Computed values

Calculations on wurtzite BeTe [P63mc] with r²SCAN yield a phonon cut-off frequency ν_max of 520 cm-1, a DOS-weighted average phonon frequency ωav of 279 cm-1, a Debye temperature θD from the average phonon frequency of 536 K, a largest phonon band gap of 248 cm-1, a zero-point energy (ZPE) of 51.9 meV/atom and a mass-specific isochoric heat capacity at 298 K of 0.303 J/g·K.
Calculations on CuSe2Y [P3m1, no. 156] with r²SCAN yield a phonon cut-off frequency ν_max of 249 cm-1, a maximum longitudinal phonon frequency at the Gamma point of 246 cm-1, a DOS-weighted average phonon frequency ωav of 137 cm-1, a Debye temperature θD from the average phonon frequency of 263 K, a largest phonon band gap of 0 cm-1 and a zero-point energy (ZPE) of 25.5 meV/atom.
With r2SCAN+rVV10, we obtain for Ca3BiTe [Cmce] a phonon cut-off frequency ν_max of 234 cm-1, a DOS-weighted average phonon frequency ωav of 122 cm-1, a Debye temperature θD from the average phonon frequency of 235 K, a largest phonon band gap of 11 cm-1, a zero-point energy (ZPE) of 22.7 meV/atom and a mass-specific isochoric heat capacity at 298 K of 0.264 J/g·K.
Calculations on F12NiRh2 [P-1, no. 2] with r2SCAN+U+rVV10 yield a phonon cut-off frequency ν_max of 718 cm-1, a DOS-weighted average phonon frequency ωav of 316 cm-1, a Debye temperature θD from the average phonon frequency of 607 K, a largest phonon band gap of 79 cm-1, a zero-point energy (ZPE) of 58.8 meV/atom and a mass-specific isochoric heat capacity at 298 K of 0.609 J/g·K.
With r2SCAN+rVV10, we obtain for tetragonal BiOCl [P4/nmm] a phonon cut-off frequency ν_max of 542 cm-1, a maximum longitudinal phonon frequency at the Gamma point of 541 cm-1, a DOS-weighted average phonon frequency ωav of 215 cm-1, a Debye temperature θD from the average phonon frequency of 412 K, a largest phonon band gap of 58 cm-1 and a zero-point energy (ZPE) of 40.0 meV/atom. In experiments on it, the Debye temperature is 205 K (single crystal, calorimetric, relaxation calorimetry).
Calculations on F6FeLiSr [P21/c, no. 14] with r2SCAN+U yield a phonon cut-off frequency ν_max of 602 cm-1, a maximum longitudinal phonon frequency at the Gamma point of 602 cm-1, a DOS-weighted average phonon frequency ωav of 271 cm-1, a Debye temperature θD from the average phonon frequency of 519 K, a largest phonon band gap of 8 cm-1 and a zero-point energy (ZPE) of 50.3 meV/atom.
Calculations on Ag3SnP7 [P21/m] with r²SCAN yield a phonon cut-off frequency ν_max of 473 cm-1, a DOS-weighted average phonon frequency ωav of 233 cm-1, a Debye temperature θD from the average phonon frequency of 446 K, a largest phonon band gap of 40 cm-1, a zero-point energy (ZPE) of 43.3 meV/atom and a mass-specific isochoric heat capacity at 298 K of 0.365 J/g·K.
With r²SCAN, we obtain for AlAsCaO [P63mc, no. 186] a phonon cut-off frequency ν_max of 795 cm-1, a DOS-weighted average phonon frequency ωav of 277 cm-1, a Debye temperature θD from the average phonon frequency of 531 K, a largest phonon band gap of 253 cm-1, a zero-point energy (ZPE) of 51.4 meV/atom and a mass-specific isochoric heat capacity at 298 K of 0.533 J/g·K.
Calculations on B12Ga3IK3S12Sm [P6322, no. 182] with r²SCAN yield a phonon cut-off frequency ν_max of 1011 cm-1, a maximum longitudinal phonon frequency at the Gamma point of 1011 cm-1, a DOS-weighted average phonon frequency ωav of 404 cm-1, a Debye temperature θD from the average phonon frequency of 776 K, a largest phonon band gap of 93 cm-1 and a zero-point energy (ZPE) of 75.2 meV/atom.
Calculations on Cl6LiRb2V [C2/m, no. 12] with r2SCAN+U yield a phonon cut-off frequency ν_max of 359 cm-1, a DOS-weighted average phonon frequency ωav of 150 cm-1, a Debye temperature θD from the average phonon frequency of 288 K, a largest phonon band gap of 0 cm-1, a zero-point energy (ZPE) of 28.0 meV/atom and a mass-specific isochoric heat capacity at 298 K of 0.533 J/g·K.
With r2SCAN+rVV10, we obtain for ordered BaAs0.5P0.5 [Cm, no. 8] (remark: may be too low, without LO-TO splitting) a phonon cut-off frequency ν_max of 325 cm-1.
With r2SCAN+rVV10, we obtain for BiSe2 [C2/m, no. 12] a phonon cut-off frequency ν_max of 268 cm-1, a DOS-weighted average phonon frequency ωav of 111 cm-1, a Debye temperature θD from the average phonon frequency of 213 K, a largest phonon band gap of 61 cm-1, a zero-point energy (ZPE) of 20.6 meV/atom and a mass-specific isochoric heat capacity at 298 K of 0.198 J/g·K.
Calculations on BaMnS2 [Cmcm, no. 63] with r2SCAN+rVV10 yield a phonon cut-off frequency ν_max of 412 cm-1, a DOS-weighted average phonon frequency ωav of 171 cm-1, a Debye temperature θD from the average phonon frequency of 328 K, a largest phonon band gap of 14 cm-1, a zero-point energy (ZPE) of 31.8 meV/atom and a mass-specific isochoric heat capacity at 298 K of 0.362 J/g·K.
With r²SCAN, we obtain for Ag2F5Pd [C2/c, no. 15] a phonon cut-off frequency ν_max of 563 cm-1, a maximum longitudinal phonon frequency at the Gamma point of 550 cm-1, a DOS-weighted average phonon frequency ωav of 212 cm-1, a Debye temperature θD from the average phonon frequency of 406 K, a largest phonon band gap of 37 cm-1 and a zero-point energy (ZPE) of 39.4 meV/atom.
With r²SCAN, we obtain for AsCaP [Pm, no. 6] (remark: may be too low, without LO-TO splitting) a phonon cut-off frequency ν_max of 368 cm-1.
Calculations on CsPrMo2O8 [Pccm] with r²SCAN yield a phonon cut-off frequency ν_max of 970 cm-1.